1. CsCl-type YIr: LAK μ<sub>spin</sub>(Ir) 0.60 Bohr magnetons
2. honeycomb sodium iridate: rVV10 μ<sub>spin</sub>(Ir) 0.47 Bohr magnetons [experimental value: ordered moment 0.22 μB (for Ir, zigzag order, neutron diffraction)]
3. CsCl-type ZrIr: vdW-DF-cx μ<sub>spin</sub>(Ir) 0.00 Bohr magnetons
4. alpha-lithium iridate in C2/m: hybrid DFT (HSE06) μ<sub>spin</sub>(Ir) 0.53 Bohr magnetons [experimental value: ordered moment 0.4 μB (for Ir, 5.9 K, neutron powder diffraction)]
5. B2 LuIr: optB86b-vdW μ<sub>spin</sub>(Ir) 0.00 Bohr magnetons
6. barium iridate in Pm-3m: rev-vdW-DF2 μ<sub>spin</sub>(Ir) 0.00 Bohr magnetons
7. iridium dioxide in P4<sub>2</sub>/mnm: vdW-DF2 μ<sub>spin</sub>(Ir) 0.00 Bohr magnetons
8. HoIr in Pm-3m: vdW-DF2 (remark: 4f moments left out) μ<sub>spin</sub>(Ir) 0.00 Bohr magnetons
9. post-perovskite calcium iridate: vdW-DF-cx μ<sub>spin</sub>(Ir) 0.25 Bohr magnetons